Computed values

We ran DFT (r2SCAN) on LiHfRhGe (lithium hafnium rhodium germanide) [F-43m] and found that its directionally averaged lattice thermal conductivity κ_L at 300 K is 14.22 W/mK and its direction-averaged lattice contribution to the thermal conductivity at 300 K with every element isotopically pure is 15.42 W/mK.
We ran DFT-PBEsol on zincblende magnesium selenide and found that its directionally averaged lattice thermal conductivity κ_L at 300 K is 18.30 W/mK and its direction-averaged lattice contribution to the thermal conductivity at 300 K with every element isotopically pure is 19.56 W/mK.
When Al3 P1 Sb2 [I-4m2] (P = 6 GPa) is calculated with DFT-PBEsol (remark: doubtful: two programs disagree under PBEsol), the directionally averaged lattice thermal conductivity κ_L at 300 K is 13.19 W/mK, the lattice thermal conductivity perpendicular to the c axis at 300 K is 15.84 W/mK and the direction-averaged lattice contribution to the thermal conductivity at 300 K with every element isotopically pure is 13.30 W/mK.
When cesium hexafluorotitanate (Cs₂TiF₆) [P-3m1] is calculated with PET-OMat-S (machine-learned potential), the directionally averaged lattice thermal conductivity κ_L at 300 K is 0.667 W/mK, the lattice thermal conductivity perpendicular to the c axis at 300 K is 0.729 W/mK, the κ_L along the c axis at 300 K is 0.543 W/mK and the direction-averaged lattice contribution to the thermal conductivity at 300 K with every element isotopically pure is 0.668 W/mK.
When magnesium germanium nitride (MgGeN₂) [R-3m] is calculated with PET-OMAD-S (machine-learned potential), the directionally averaged lattice thermal conductivity κ_L at 300 K is 20.29 W/mK, the lattice thermal conductivity perpendicular to the c axis at 300 K is 21.75 W/mK, the κ_L along the c axis at 300 K is 17.39 W/mK and the direction-averaged lattice contribution to the thermal conductivity at 300 K with every element isotopically pure is 21.50 W/mK.
When ordered Ga₀.₇₅Al₀.₂₅P [Amm2] is calculated with PET-MAD-S 1.6 (machine-learned potential), the directionally averaged lattice thermal conductivity κ_L at 300 K is 45.58 W/mK and the direction-averaged lattice contribution to the thermal conductivity at 300 K with every element isotopically pure is 47.00 W/mK.
When CdZn₅Te₆ (cadmium zinc telluride) [P-4m2] is calculated with PET-OMat-S (machine-learned potential), the directionally averaged lattice thermal conductivity κ_L at 300 K is 6.963 W/mK, the lattice thermal conductivity perpendicular to the c axis at 300 K is 7.832 W/mK, the κ_L along the c axis at 300 K is 5.225 W/mK and the direction-averaged lattice contribution to the thermal conductivity at 300 K with every element isotopically pure is 7.131 W/mK.
We ran PET-OMAD-S (machine-learned potential) on chalcopyrite AgAlSe2 [I-42d] and found that its directionally averaged lattice thermal conductivity κ_L at 300 K is 0.803 W/mK, its lattice thermal conductivity perpendicular to the c axis at 300 K is 0.818 W/mK, its κ_L along the c axis at 300 K is 0.774 W/mK and its direction-averaged lattice contribution to the thermal conductivity at 300 K with every element isotopically pure is 0.806 W/mK.
We ran DFT (r2SCAN) on Föppl-structure lithium peroxide (-0.5% strain applied along the [11-20] axis) and found that its directionally averaged lattice thermal conductivity κ_L at 300 K is 7.486 W/mK, its lattice thermal conductivity perpendicular to the c axis at 300 K is 8.227 W/mK and its direction-averaged lattice contribution to the thermal conductivity at 300 K with every element isotopically pure is 7.569 W/mK.
When magnesium aluminate spinel [Fd-3m] is calculated with PET-OMAD-S (machine-learned potential), the directionally averaged lattice thermal conductivity κ_L at 300 K is 30.74 W/mK and the direction-averaged lattice contribution to the thermal conductivity at 300 K with every element isotopically pure is 31.14 W/mK. Experimentally, MgAl2O4 (Fd-3m) has a thermal conductivity of 19 W/(m K) (295 K).
When B1 Cu1 S2 [I-42d] (+3% strain applied along the [001] axis) is calculated with PET-MAD-S 1.6+D3(BJ) (machine-learned potential), the directionally averaged lattice thermal conductivity κ_L at 300 K is 11.63 W/mK, the lattice thermal conductivity perpendicular to the c axis at 300 K is 10.90 W/mK, the κ_L along the c axis at 300 K is 13.09 W/mK and the direction-averaged lattice contribution to the thermal conductivity at 300 K with every element isotopically pure is 11.80 W/mK.
When MgSnSe₂ (magnesium tin selenide) [P-3m1] is calculated with PET-OMAD-S (machine-learned potential), the directionally averaged lattice thermal conductivity κ_L at 300 K is 1.556 W/mK, the lattice thermal conductivity perpendicular to the c axis at 300 K is 1.490 W/mK, the κ_L along the c axis at 300 K is 1.690 W/mK and the direction-averaged lattice contribution to the thermal conductivity at 300 K with every element isotopically pure is 1.568 W/mK.
We ran DFT (r2SCAN) on 2H-zinc sulfide (+0.75% strain applied along the [1-100] axis) and found that its directionally averaged lattice thermal conductivity κ_L at 300 K is 33.50 W/mK, its lattice thermal conductivity perpendicular to the c axis at 300 K is 33.58 W/mK, its κ_L along the c axis at 300 K is 33.35 W/mK and its direction-averaged lattice contribution to the thermal conductivity at 300 K with every element isotopically pure is 36.95 W/mK. Measurements on unstrained ZnS (phase not stated) find a thermal conductivity of 27 W/(m K) (polycrystal, CVD, multispectral grade). Measurements on unstrained ZnS (wurtzite, P63mc) find a thermal conductivity of 27 W/(m K) (in the basal plane). Measurements on unstrained ZnS (zincblende, F-43m) find a thermal conductivity of 26.4 W/(m K) (273 K, natural mineral).
When ordered Ga₀.₅Al₀.₅N [R-3m] (+2.4% strain applied along the [11-20] axis) is calculated with PET-OMat-S (machine-learned potential), the directionally averaged lattice thermal conductivity κ_L at 300 K is 10.19 W/mK, the lattice thermal conductivity perpendicular to the c axis at 300 K is 10.42 W/mK, the κ_L along the c axis at 300 K is 9.720 W/mK and the direction-averaged lattice contribution to the thermal conductivity at 300 K with every element isotopically pure is 10.23 W/mK.
When ScInAl₂N₄ (scandium indium aluminum nitride) [R-3m] (P = 2.5 GPa) is calculated with DFT-PBEsol (remark: doubtful: the k-mesh, or the interpolation on it, may be too coarse), the directionally averaged lattice thermal conductivity κ_L at 300 K is 12.72 W/mK, the κ_L along the c axis at 300 K is 7.823 W/mK and the direction-averaged lattice contribution to the thermal conductivity at 300 K with every element isotopically pure is 12.73 W/mK.
When indium antimonide (InSb) (+1% (001) biaxial strain) is calculated with DFT-PBEsol, the directionally averaged lattice thermal conductivity κ_L at 300 K is 13.41 W/mK, the lattice thermal conductivity perpendicular to the c axis at 300 K is 13.51 W/mK, the κ_L along the c axis at 300 K is 13.20 W/mK and the direction-averaged lattice contribution to the thermal conductivity at 300 K with every element isotopically pure is 13.48 W/mK. As measured, unstrained InSb (F-43m) has a thermal conductivity of 0.166 W/(cm K), or 16.6 W/(m K) (300 K, lattice part). As measured, unstrained InSb (cubic, F-43m) has a thermal conductivity of 0.17 W/(cm K), or 17 W/(m K) (300 K). As measured, unstrained InSb (zincblende, F-43m) has a thermal conductivity of 18 W/(m K) (298 K).